{"compound": "Hf5Zr3Pt2Cu2", "space_group": "Cm", "system": "pressure: 4.5 GPa", "method": "PBEsol", "volume [Å³/atom]": 18}
{"compound": "Zr2PdSi2", "space_group": "P4/mbm", "method": "SOGGA", "volume [Å³/atom]": 16}
{"compound": "CuInSi2O6", "space_group": "R3", "system": "+1% biaxial strain in the (0001) plane", "method": "PET-MAD-S 1.6+D3(BJ) (machine-learned potential)", "volume [Å³/atom]": 10}
{"compound": "Ti6Al2O", "space_group": "P-3m1", "method": "LAK", "volume [Å³/atom]": 15}
{"compound": "Sn2STe", "space_group": "Amm2", "method": "r2SCAN+rVV10", "volume [Å³/atom]": 28}
{"compound": "Ga2As2Se3Te3", "space_group": "P2/m", "system": "ε_[010] = +1%, uniaxial", "method": "PET-MAD-S 1.6 (machine-learned potential)", "volume [Å³/atom]": 26}
{"compound": "YbCo2Ga2", "space_group": "I4/mmm", "method": "r2SCAN+rVV10", "volume [Å³/atom]": 16}
{"compound": "NbVNi8", "space_group": "Pmmm", "method": "SevenNet-l3i5 (machine-learned potential)", "volume [Å³/atom]": 12}
{"compound": "KRb3Li4Te4", "space_group": "Pmm2", "method": "r2SCAN", "volume [Å³/atom]": 32}
{"compound": "Ba2ScAuSe6", "space_group": "Fm-3m", "method": "MACE-MPA-0 (machine-learned potential)", "volume [Å³/atom]": 29}
{"compound": "thallium monofluoride", "space_group": "Fm-3m", "method": "SCAN", "volume [Å³/atom]": 21, "experimental value": "TlF (Pma2): volume 20.52 Å³/atom (diffraction)"}
{"compound": "Ca4Al4P4CN3", "space_group": "I4mm", "method": "SevenNet-l3i5 (machine-learned potential)", "volume [Å³/atom]": 17}
{"compound": "MgZn5Se2Te4", "space_group": "P3m1", "method": "HSE06", "volume [Å³/atom]": 28}
{"compound": "SrCaSn2O6", "space_group": "P4/mmm", "method": "MACE-MPA-0 (machine-learned potential)", "volume [Å³/atom]": 14}
{"compound": "Cu2MnHfS4", "space_group": "I-42m", "method": "PET-OMat-S (machine-learned potential)", "volume [Å³/atom]": 20}
{"compound": "Sn2Si5C6Ge", "space_group": "R3m", "system": "pressure: 2.5 GPa", "method": "PBEsol", "volume [Å³/atom]": 13}
{"compound": "Mn6FeInO2", "space_group": "Fm-3m", "system": "-1.2% biaxial strain parallel to (001)", "method": "r2SCAN", "volume [Å³/atom]": 14}
{"compound": "C18H14O2S2", "space_group": "P-1", "method": "HSE06+D3", "volume [Å³/atom]": 11, "experimental value": "volume 10.94 Å³/atom (293 K, diffraction)"}
{"compound": "NbCo3Zn2", "space_group": "P4/mmm", "method": "PET-OMat-S (machine-learned potential)", "volume [Å³/atom]": 13}
{"compound": "DyRu2Pb2", "space_group": "I4/mmm", "method": "PET-OMat-S (machine-learned potential)", "volume [Å³/atom]": 23}
{"compound": "BaFeSO6", "space_group": "P312", "method": "r2SCAN", "volume [Å³/atom]": 13}
{"compound": "MgHg2Be2Se5", "space_group": "I-4m2", "method": "PBEsol", "volume [Å³/atom]": 23}
{"compound": "YAuOS", "space_group": "Cmme", "system": "+2% biaxial strain parallel to (001)", "method": "r2SCAN", "volume [Å³/atom]": 18}
{"compound": "Zr2CoZn", "space_group": "P4/mmm", "method": "rMS-RPBEl", "remark": "not the ground state; doubtful", "volume [Å³/atom]": 17}
{"compound": "Rb3TeO3F3", "space_group": "R3", "method": "SevenNet-l3i5 (machine-learned potential)", "volume [Å³/atom]": 20}
{"compound": "RbTlSc2Se4", "space_group": "P-6m2", "method": "HSEsol", "volume [Å³/atom]": 26}
{"compound": "Ca2V2Ni11Pd", "space_group": "I4/mmm", "system": "pressure: 6 GPa", "method": "PET-OMAD-S (machine-learned potential)", "volume [Å³/atom]": 12}
{"compound": "Pu4SeS3", "space_group": "Pm-3m", "system": "+1.6% biaxial strain parallel to (001)", "method": "LDA", "volume [Å³/atom]": 22}
{"compound": "CCl3F3Si", "space_group": "C2/m", "method": "r2SCAN+rVV10", "volume [Å³/atom]": 20, "experimental value": "volume 21.24 Å³/atom (diffraction)"}
{"compound": "LuZr4In", "space_group": "Cmmm", "method": "HSE06", "volume [Å³/atom]": 24}
{"compound": "MnNF", "space_group": "Pmn21", "system": "at 8 GPa", "method": "MACE-MPA-0 (machine-learned potential)", "volume [Å³/atom]": 11}
{"compound": "Fe2Ru9Cu", "space_group": "P4/mmm", "system": "+0.75% biaxial strain parallel to (001)", "method": "PBEsol", "volume [Å³/atom]": 13}